Simulation summary

Formula; Symmetry; Case; Functional; Remark; Result; experimental value
RbNaZnF6; P312; on the lattice of RbNaHgF6; WC; doubtful: a missing or small moment may come from starting with too little spin, or none; density of states within about 0.2 eV of the Fermi level 1.674 states/eV per atom; -
MgZn3S2Te2; R3m; -; DFT (PBEsol); -; volume 24.4 Å³/atom; -
Al₃Cu₂; No. 164; +1% uniaxial strain along [11-20]; DFT (r2SCAN); -; mean transverse strain -0.248 %; -
Na2MgSnSe4; I-4; at 1 GPa; DFT (LDA); doubtful: it relaxed to a cell whose proportions differ from the given one's by over 8%; volume 26.1 Å³/atom; -
GeS₂; No. 43; +1.6% uniaxial strain along [010]; DFT (PBEsol); without LO-TO splitting; highest zone-center phonon 428 cm-1; -
HgNa₂S₃SiTe; No. 8; -; DFT (PBEsol); -; "transverse speed of sound in a polycrystal 1.632 km/s; elastic Debye temperature 186.9 K"; -
AsCa₂I₂Mg₂P; No. 10; -; DFT (LDA); -; formation energy -1.26 eV/atom; -
As₂CdSn₂; No. 166; -; DFT (LDA); -; volume 23.4 Å³/atom; -
TiNH; F-43m; -; PET-OMat-S (machine-learned potential); -; lowest optical phonon at the zone centre (negative if imaginary) 331.0 cm⁻¹; -
O₅Sr₂W; No. 15; +1.2% biaxial strain in the (001) plane; hybrid DFT (HSE06); -; calculated band gap 3.72 eV; unstrained O5Sr2W (Pna21): band gap = 4.0 eV (powder, UV-vis diffuse reflectance)
Ba₂O₄Pd; No. 65; -; DFT (r2SCAN); doubtful; electron effective mass 3.04 m_e; -
CdGeK₂Te₄; No. 82; -; rMS-RPBEl; doubtful; electron effective mass 0.43 m_e; -
S₃TeZn₄; No. 160; -; DFT (r2SCAN); without LO-TO splitting; highest zone-center phonon 335 cm-1; -
Ag₂KO₄Rb; No. 38; at 2.5 GPa; AM05; -; volume 18.5 Å³/atom; -
AlGe₅Ni₄Ta₂; No. 139; -; DFT (r2SCAN); -; formation energy -0.04 eV/atom; -
GaHfPd; No. 187; -; DFT (PBEsol); without LO-TO splitting; highest zone-center phonon 232 cm-1; -
B₂NP; No. 156; +1.5% biaxial strain in the (11-20) plane; MACE-MPA-0 (machine-learned potential); -; volume 9.2 Å³/atom; -
Ga₃Pd₂Sr; No. 191; -; DFT (r2SCAN); doubtful; Drude plasma energy (along c) 5.465 eV; -
SrO2; C2/c; -; DFT (r2SCAN); -; "lowest optical phonon at the zone centre (negative if imaginary) 107.9 cm⁻¹; mean lattice thermal conductivity at 300 K 4.454 W/(m K); mean lattice thermal conductivity at 300 K with a single isotope of each element 4.462 W/(m K)"; -
BaMgAu2Ga; I-4m2; -; DFT (PBEsol); without LO-TO splitting; highest zone-center phonon 235 cm-1; -
Fe3CoNi2; Pmmm; -; MEAM (force field); -; volume 11.5 Å³/atom; -
Ag₂AsF₅O; No. 44; -; hybrid DFT (HSE06); -; electron effective mass 0.55 m_e; -
Al₂PSb; No. 26; -1.2% uniaxial strain along [001]; DFT (PBEsol); without LO-TO splitting; highest zone-center phonon 426 cm-1; -
Al₂As₃In₂P; No. 115; +2% biaxial strain in the (110) plane; hybrid DFT (HSE06); -; strain normal to the (110) plane -2.043 %; -
Al3Pt; Pm-3m; -; r2SCAN+rVV10; -; formation energy -0.49 eV/atom; -
Ge₂Hf; No. 70; -; DFT (r2SCAN); -; "electron-phonon coupling constant λ 0.443; electrons' mean free path at 300 K 9.530 nm"; -
AlAsIn₂Sb₂; No. 156; +1% biaxial strain in the (0001) plane; DFT (r2SCAN); -; "energy relative to the unstrained cell 2.024 meV/atom; mean in-plane stress, positive in tension 1.030 GPa"; -
InPdSn; No. 131; -; DFT (r2SCAN); -; "density 8.478 g/cm³; mean distance to the nearest neighbour 2.786 Å; lattice constant a 4.537 Å; lattice constant c 6.468 Å; mean distance from the Pd site to its 8 nearest neighbours 2.786 Å"; -
SSe₇Sn₃Zr; No. 156; -; rVV10; -; "elastic constant C33 35.14 GPa; elastic constant C44 8.97 GPa; Poisson's ratio (Hill average) 0.276"; -
MoSi; No. 198; -; DFT (LDA); -; calculated band gap 0.00 eV; -
Cu6ZnGe; P-6m2; -; DFT (PBEsol); without LO-TO splitting; highest zone-center phonon 248 cm-1; -
IrLiSe₂; No. 164; -; DFT (r2SCAN); -; formation energy -0.77 eV/atom; -